Calculated properties

## BaMoO4 (Pnma)
r²SCAN+U results
cell volume per atom: 17.1 Å³ per atom
lab value: BaMoO4 (I41/a): volume = 16.67 Å³/atom (298 K, diffraction)

## Ta13W6Tl (P4/nmm, tetragonal)
r²SCAN+rVV10 results
ΔHf: -0.02 eV atom⁻¹

## Fe4Pt3Au (P4/mmm, tetragonal), (2 0 1) slab
DFT (r2SCAN) results
surface energy: 1.79 J/m^2

## Ag32Po(SO4)8Te7 (R3)
r²SCANh results
crystal density: 6.61 g/cm³
ΔE vs. competing phases: -2 meV per atom

## sodium bismuth sulfide (C2/c, monoclinic), (2 2 -3) slab
DFT (r2SCAN) results
surface energy: 0.31 J/m^2

## rock-salt tantalum carbide, (1 0 0) slab, sites: 1
RPA, on RPBE's structures results
ΔE_O* (RPA): -0.45 eV

## LaPt2Si (I41/amd), (114) surface
DFT (r2SCAN) results
surface energy: 1.16 J/m^2

## HgGeF6 (R-3, rhombohedral)
DFT (r2SCAN) results
cell volume per atom: 13.4 Å³ per atom

## Cr4ZrN5 (R-3m, rhombohedral), (10-17) slab
DFT (r2SCAN) results
work function Φ: 3.39 eV

## Fe2Ga3 (P-3m1), (11-20) surface
DFT (r2SCAN) results
hydrogen adsorption energy calculated with the r²SCAN functional: -0.35 eV
oxygen adsorption energy calculated with the r²SCAN functional: -0.28 eV
r2SCAN adsorption energy of H relative to that of O: -0.07 eV

## Ba2DySbO6 (Fm-3m, cubic)
hybrid DFT (HSE06) results
remark: 4f levels left out
computed direct gap Eg^dir: 5.64 eV
computed electronic band gap Eg with SOC included: 5.63 eV
lab value: band gap = 4.52 eV (UV-Vis reflectance)

## CaZnS2 (Pna21), (010) surface
DFT (r2SCAN) results
surface energy: 0.45 J/m^2

## BaZnSbF (P4/nmm, tetragonal)
hybrid DFT (HSE06) results
computed energy band gap: 0.11 eV

## Ta17Sb3Se4 (Cmm2, orthorhombic)
DFT (r2SCAN) results
ΔHf: -0.23 eV atom⁻¹

## Nb31CrGe15B (Cm)
DFT (PBEsol) results
total magnetic moment per atom: 0.00 μ_B/atom

## Ba4SrH4(CN2)3 (R-3m, rhombohedral)
HSEsol results
cell volume per atom: 19.2 Å³ per atom